Simulation summary

When FeSbSe (space group No. 14) is calculated with r²SCAN+rVV10, the volume is 17.8 Å³/atom. When chalcopyrite BeSiN2 (space group I-42d) (temperature: 300, bands: hse06, carriers: holes, doping: 19) is calculated with phonons at Γ and the response to a field (r²SCAN), the static permittivity, as AMSET was given it is 8.3 and the polar phonon's effective energy is 124 meV. We ran HSE06 on RuOs3Al12 (space group Amm2) and found that its formation energy is -0.57 eV/atom. When As₂Se₃ (space group No. 12) is calculated with strained cells' levels (r²SCAN, without spin-orbit coupling), the holes' deformation potential is 2.3 eV. When HfZrON2 (space group Ibca) is calculated with r2SCAN, the volume is 12.8 Å³/atom. We ran r²SCAN+rVV10 on FNO(001) surface (space group No. 62) and found that its surface energy is 0.16 J/m2. We ran r²SCAN+rVV10 on As₅In₃Rb₆ (space group No. 64) and found that its theoretical band gap is 0.80 eV. When Cr₂MnNiO₆ (space group No. 146) is calculated with r²SCAN+U, the density is 5.42 g/cm³ and the energy above competing phases is 24 meV/atom. When B₂Be₂O₅ (space group No. 36) (temperature: 300) is calculated with Boltzmann equation in r²SCAN, the mean lattice thermal conductivity at 300 K by the Boltzmann equation in r2SCAN is 64.80 W/(m K), the lattice thermal conductivity in r2SCAN at 300 K in the worst direction is 45.0 W/(m K), the ratio of the best direction's lattice thermal conductivity to the worst's at 300 K by the Boltzmann equation in r2SCAN is 1.95, the mean width of the phonons, as a share of their frequency, at 300 K by the Boltzmann equation in r2SCAN is 0.43 % and the share of the lattice thermal conductivity that is tunnelling between modes at 300 K by the Boltzmann equation in r2SCAN is 0.72 %. We ran r²SCAN+U on Nb₃O₆Ti (space group No. 148) and found that its bulk modulus is 164 GPa. When Al₃Ca₂ (space group No. 63) is calculated with r²SCAN+rVV10, the density is 2.20 g/cm³, the energy above competing phases is 66 meV/atom, the cohesive energy is 3.41 eV/atom and the states at Fermi level is 0.43 per eV per atom. We ran r²SCAN+U on CrO₆ScTe (space group No. 163) and found that its volume is 11.2 Å³/atom. We ran r²SCAN+U on CoKMn₂O₆(001) surface (space group No. 63) and found that its ionization energy is 3.66 eV. When HfNbC2 (space group R-3m) is calculated with r2SCAN, the net magnetic moment is 0.00 μB/atom. We ran r²SCAN+rVV10 on HgGa2SiSb4 (space group I-42m) and found that its shear modulus is 31 GPa and its Young's modulus is 78 GPa. We ran r2SCAN on GeHf (space group No. 62) and found that its theoretical band gap is 0.00 eV. When it is measured, the band gap is 0 eV (metallic, no gap).